First-principles data

compound & symmetry & case & theory & remark & result & measured \\
\hline
TiAl$_2$N$_3$ & Cmmm, #65 & at the lattice parameters of Sc$_2$TiN$_3$ & GGA-PBEsol & - & N(E) within ~0.4 eV of E$_F$ 0.266 states/eV per atom; Hill shear modulus 92.48 GPa; Hill-averaged Young's modulus 219.2 GPa; Poisson's ratio from the Hill-averaged bulk and shear moduli 0.185; longitudinal sound velocity v$_l$ (polycrystalline) 7.918 km/s; polycrystalline transverse sound velocity 4.921 km/s & - \\
Zn$_4$Sn$_3$SeTe$_6$ & C2/m, #12 & - & r2SCAN meta-GGA & - & N(E) within ~0.4 eV of E$_F$ 0.211 states/eV per atom & - \\
Ta$_6$Al$_2$HfC$_6$ & Immm, #71 & - & OFR2 & - & N(E) within ~0.4 eV of E$_F$ 0.386 states/eV per atom & - \\
Ta$_6$O & C2/m, #12 & at a pressure of 6 GPa & r2SCAN meta-GGA & - & N(E) within ~0.4 eV of E$_F$ 0.576 states/eV per atom & - \\
Nb$_7$Ta$_4$ & P-1, #2 & at a pressure of 12 GPa & LAK & - & N(E) within ~0.4 eV of E$_F$ 1.259 states/eV per atom & - \\
In$_8$As$_3$Sb$_5$ & C222, #21 & at the lattice parameters of In$_8$P$_3$Sb$_5$ & GGA-PBEsol & - & N(E) within ~0.4 eV of E$_F$ 0.401 states/eV per atom & - \\
Ti$_5$ZrS$_8$ & Cmmm, #65 & [001] axis strained uniaxially by -3% & GFN1-xTB (tight binding) & - & N(E) within ~0.4 eV of E$_F$ 2.894 states/eV per atom & - \\
Mo$_3$NbSe$_5$Te$_3$ & P3m1, #156 & - & DFT-LDA & - & N(E) within ~0.4 eV of E$_F$ 0.268 states/eV per atom; largest local spin magnetic moment μ$_{spin}$ 0.000 μB & - \\
L10 NiPt & P4/mmm, #123 & - & GGA-PBEsol & - & N(E) within ~0.4 eV of E$_F$ 1.524 states/eV per atom; degree of spin polarisation around E$_F$ -30.84 %; largest local spin magnetic moment μ$_{spin}$ 0.674 μB & Ni0.5Pt0.5 (alloy, Fm-3m): ordered moment = 0.28 μB (for Ni, magnetic diffuse neutron scattering) \\
NiMnPd$_6$S$_8$ & P2/m, #10 & - & GGA-PBEsol & - & N(E) within ~0.4 eV of E$_F$ 0.296 states/eV per atom; degree of spin polarisation around E$_F$ -33.10 %; largest local spin magnetic moment μ$_{spin}$ 3.525 μB & - \\
Fe$_8$TiHf$_3$ & R3m, #160 & - & r2SCAN meta-GGA & doubtful & N(E) within ~0.4 eV of E$_F$ 0.507 states/eV per atom; degree of spin polarisation around E$_F$ -4.96 %; largest local spin magnetic moment μ$_{spin}$ 2.500 μB & - \\
Co2CuPtNi2Si6 & Pm & - & GGA-PBEsol & - & N(E) within ~0.4 eV of E$_F$ 0.462 states/eV per atom & - \\
Al$_2$Co$_2$AuFeTi$_2$ & P-4m2, #115 & ε$_{biax}$ = +1.5% in the (001) plane, all other strains zero & GGA-PBEsol & - & N(E) within ~0.4 eV of E$_F$ 0.612 states/eV per atom; largest local spin magnetic moment μ$_{spin}$ 1.078 μB; elastic strain energy 7.227 meV per atom; average in-plane normal stress (+ tensile, − compressive) 5.605 GPa & - \\
C$_{20}$H$_{20}$AsF$_6$O$_4$S$_{12}$ & P-1, #2 & - & PBEsol+D3(BJ) & - & N(E) within ~0.4 eV of E$_F$ 0.072 states/eV per atom & - \\
C14 TiCr2 & P63/mmc & -1% biaxial strain in the (0001) plane & MS1 & - & N(E) within ~0.4 eV of E$_F$ 0.727 states/eV per atom; elastic strain energy 2.896 meV per atom; average in-plane normal stress (+ tensile, − compressive) -3.207 GPa & - \\
Ta12Os3Ru & I4/mmm & - & BEEF-vdW & - & N(E) within ~0.4 eV of E$_F$ 0.514 states/eV per atom & - \\
NbTi$_3$Si$_2$ & Cmcm, #63 & - & OFR2 & - & N(E) within ~0.4 eV of E$_F$ 0.596 states/eV per atom & - \\
AgSb2Cl12 & P-1 & - & rVV10 & - & N(E) within ~0.4 eV of E$_F$ 0.436 states/eV per atom; Hill shear modulus 8.24 GPa; Hill-averaged Young's modulus 21.47 GPa; Poisson's ratio from the Hill-averaged bulk and shear moduli 0.303 & - \\
Ir$_3$Ba$_2$O$_8$ & C2/m, #12 & - & DFT-LDA & - & N(E) within ~0.4 eV of E$_F$ 0.483 states/eV per atom & - \\
LaSb$_2$ (lanthanum diantimonide) & P4/nmm, #129 & - & GGA-PBEsol & - & N(E) within ~0.4 eV of E$_F$ 0.713 states/eV per atom & - \\
Zr$_5$HfC$_6$ & C2/m, #12 & ε$_{biax}$ = +2.25% in the (100) plane & r2SCAN meta-GGA & - & N(E) within ~0.4 eV of E$_F$ 0.141 states/eV per atom; elastic strain energy 20.21 meV per atom; average in-plane normal stress (+ tensile, − compressive) 10.77 GPa & - \\
Ni$_2$NpSi$_2$ & I4/mmm, #139 & ε$_{biax}$ = +1.5% in the (110) plane & HSE06 hybrid DFT & doubtful: the average over energy may be far from the value at the Fermi level itself, and can even change the other way & N(E) within ~0.4 eV of E$_F$ 0.500 states/eV per atom & - \\
Pb$_2$S$_3$ & P2$_1$/c, #14 & at a pressure of 1 GPa & GGA-PBEsol & - & N(E) within ~0.4 eV of E$_F$ 0.296 states/eV per atom & - \\
IrO2 & Pa-3 & +3% biaxial strain in the (001) plane & r²SCAN+rVV10 & - & N(E) within ~0.4 eV of E$_F$ 0.639 states/eV per atom & - \\
Ti9Al3C2N & P-3m1 & -2.4% biaxial strain in the (10-10) plane & r2SCAN meta-GGA & - & N(E) within ~0.4 eV of E$_F$ 0.705 states/eV per atom; elastic strain energy 15.77 meV per atom; average in-plane normal stress (+ tensile, − compressive) -7.500 GPa & - \\
TiHfTe$_4$ & P2/m, #10 & - & OFR2 & - & N(E) within ~0.4 eV of E$_F$ 0.414 states/eV per atom & - \\
CdCu3O4 & Pm-3n & - & r2SCAN meta-GGA & - & N(E) within ~0.4 eV of E$_F$ 0.403 states/eV per atom & - \\
SnCo$_4$Fe$_8$Ge$_3$ & P-43m, #215 & - & HSE06 hybrid DFT & - & N(E) within ~0.4 eV of E$_F$ 0.473 states/eV per atom; degree of spin polarisation around E$_F$ -55.96 %; largest local spin magnetic moment μ$_{spin}$ 3.194 μB & - \\
TiCoNiAl & P4222 & - & PBEsol+SOC & - & N(E) within ~0.4 eV of E$_F$ 0.848 states/eV per atom & - \\
VGaSe$_4$ & Pnc2, #30 & - & r2SCAN meta-GGA & - & N(E) within ~0.4 eV of E$_F$ 0.534 states/eV per atom; Hill shear modulus 29.43 GPa; Hill-averaged Young's modulus 77.90 GPa; Poisson's ratio from the Hill-averaged bulk and shear moduli 0.323; longitudinal sound velocity v$_l$ (polycrystalline) 4.422 km/s; polycrystalline transverse sound velocity 2.260 km/s & - \\
AsO$_2$ (arsenic dioxide) & Pmna, #53 & - & r²SCAN+D4 & - & N(E) within ~0.4 eV of E$_F$ 0.023 states/eV per atom & - \\
Pd$_3$W & Pm-3m, #221 & - & GGA-PBEsol & - & N(E) within ~0.4 eV of E$_F$ 1.410 states/eV per atom; Hill shear modulus 69.93 GPa; Hill-averaged Young's modulus 191.9 GPa; c$_{11}$ 327.9 GPa; c$_{12}$ 210.2 GPa; c$_{44}$ 78.47 GPa & - \\